MgZrNi2 in #225 by DFT-PBEsol -> volume 14.7 Å³/atom
Co2AlSi2 in #164 by DFT-r2SCAN -> volume 12.0 Å³/atom
In3Ga3P2As4 in #156, +2.4% (11-20) biaxial strain by DFT-r2SCAN -> volume 25.5 Å³/atom
Li2HgSiS2Se2 in Fmm2 by DFT-HSE06 -> volume 22.3 Å³/atom
NbRhCo4 in #216, parallel magnetic moments by DFT-PBEsol -> volume 11.9 Å³/atom
Cs4Pb4I3Cl9 in #6, +1% (100) biaxial strain by DFT-PBEsol -> volume 36.1 Å³/atom
C8H10N2O6 in #1 by r2SCAN+D3(BJ) -> volume 9.0 Å³/atom; vs experiment: volume = 9.63 Å³/atom (293 K, diffraction)
BaRhO6I in #149 by DFT-HSE06 (remark: doubtful: two programs disagree under PBEsol) -> volume 15.1 Å³/atom